First-principles data

With optB86b-vdW, we obtain for MgPtI6 (P312) a heat of formation of -0.5 eV/atom.

With r2SCAN+rVV10, we obtain for the sodium niobium telluride NaNbTe2 (P6_3/mmc, hexagonal) a heat of formation of -0.8 eV/atom.

Calculations on ScRh$_3$B$_2$ (#166) with r2SCAN yield a heat of formation of -0.7 eV/atom.

Calculations on NaBiSn$_2$Te$_4$ (#12) with r2SCAN yield a heat of formation of -0.5 eV/atom.

With r2SCAN, we obtain for LaCeTaO$_6$ (#150) a heat of formation of -3.6 eV/atom.

With r2SCAN, we obtain for Na$_3$BO$_3$ (#63) a heat of formation of -2.1 eV/atom.

Calculations on marcasite-type RuSb$_2$ with r2SCAN yield a heat of formation of -0.3 eV/atom. Measurements on it find a formation enthalpy of -50.4 kJ/mol (give or take 0.016, by direct synthesis calorimetry).

With r2SCAN+rVV10, we obtain for NaAg$_2$YCl$_6$ (#148) a heat of formation of -1.8 eV/atom.

Calculations on Li$_2$Pt$_2$CuZn (#187) with PBEsol yield a heat of formation of -0.4 eV/atom.

Calculations on chalcopyrite BeSnAs$_2$ with r2SCAN yield a heat of formation of -0.3 eV/atom.

With r2SCAN+rVV10, we obtain for K$_2$HfSe$_3$ (#148) a heat of formation of -1.6 eV/atom.

With r2SCAN+rVV10, we obtain for KTh$_2$Se$_4$S$_2$ (#71) a heat of formation of -1.8 eV/atom.

With r2SCAN+rVV10, we obtain for CuBr (Cmcm) a heat of formation of -0.3 eV/atom. As measured, CuBr (F-43m) has a formation enthalpy of -0.544 eV/atom (single crystal, 298.15 K).

Calculations on K$_2$NaInAs$_2$ (#72) with r2SCAN+rVV10 yield a heat of formation of -0.7 eV/atom.

With r2SCAN, we obtain for LuPd$_2$Si$_2$ (#139) a heat of formation of -0.9 eV/atom.

With r2SCAN+rVV10, we obtain for AlSnO$_3$ (#162) a heat of formation of -2.4 eV/atom.

Calculations on Zn4Ge3Mo3O16 (Pmc21) with r2SCAN yield a heat of formation of -1.9 eV/atom.

Calculations on Cs2CdGeTe4 (I-42m) with r2SCAN+rVV10 yield a heat of formation of -0.8 eV/atom.

Calculations on CaSbS$_2$Br (#62) with r2SCAN+rVV10 yield a heat of formation of -1.3 eV/atom.

Calculations on YIrC (Pmmm) with r2SCAN+rVV10 yield a heat of formation of -0.6 eV/atom.

Calculations on Lu2FeCF2 (Immm) with r2SCAN+rVV10 yield a heat of formation of -2.1 eV/atom.

Calculations on Sc$_2$RhIr (#123) with r2SCAN yield a heat of formation of -1.1 eV/atom.

With r2SCAN+rVV10, we obtain for GeSe (#36) a heat of formation of -0.2 eV/atom. Experiment gives GeSe (Pnma) a formation enthalpy of -50.3 kJ/mol (298.15 K, fluorine combustion calorimetry).

With HSE06, we obtain for CaBePH (P4/nmm) a heat of formation of -0.8 eV/atom.

With r2SCAN, we obtain for LaRh2Sb2 (P4/nmm) a heat of formation of -0.9 eV/atom.

Calculations on LiBe$_2$AlC$_2$ (#160) with r2SCAN yield a heat of formation of -0.1 eV/atom.

With r2SCAN, we obtain for half-Heusler ZrPdBi a heat of formation of -0.5 eV/atom.

With PBEsol, we obtain for Na$_2$Pt$_3$Se (#166) a heat of formation of -0.3 eV/atom.

Calculations on Li$_3$SrNiP$_2$ (#160) with r2SCAN yield a heat of formation of -0.8 eV/atom.

With r2SCAN, we obtain for cubic perovskite CsHgCl$_3$ a heat of formation of -1.4 eV/atom.

With PBEsol, we obtain for Sr$_2$PtGaGe$_2$ (#187) a heat of formation of -0.7 eV/atom.

Calculations on LiSnAsTe (#31) with PBEsol yield a heat of formation of -0.4 eV/atom.